Computed values

GGA-PBE predicts that the (001) surface of Ta2VSi6 (C222) (13.0 Å film) has a calculated Eg of 0.00 eV.

In experiments on In2PO5 (P-1), the volume is 12.28 Å³/atom (diffraction). GGA-PBE predicts that In2PO5 (P-1) has a volume per atom of 13.1 Å³ per atom.

GGA-PBE gives a neutral Fe vacancy in cubic FeTi (Pm3̄m) (supercell of 32 atoms, under titanium-rich conditions) a defect formation enthalpy ΔHf of 0.83 eV.

GFN1-xTB (tight binding) gives In2Ga4Al6As3P9 (P1) a volume per atom of 22.5 Å³ per atom.

In the lab, HfO2 (phase not stated) shows a band gap of 5.68 eV (approximate value). revPBE gives HfO2 (Pca21) a calculated Eg of 4.41 eV.

SCAN gives a neutral Ba vacancy (site 3 of 3) in 6H-Ta₂Ba₄O₉ (P6₃/m) (30 atoms per supercell, pure elements as reference) (remark: doubtful: it includes the strain energy of another functional's geometry) a defect formation enthalpy ΔHf of 9.12 eV.

r²SCAN predicts that Al4PAsSb2 (Cm) has a volume per atom of 25.4 Å³ per atom.

RPBE gives substitutional O on the Cl site in tetragonal Pb₂F₂ClBr (P4mm) (site fraction 1/4) a net spin magnetic moment per cell of 1 μB and a maximum local spin moment of 0.342 μB.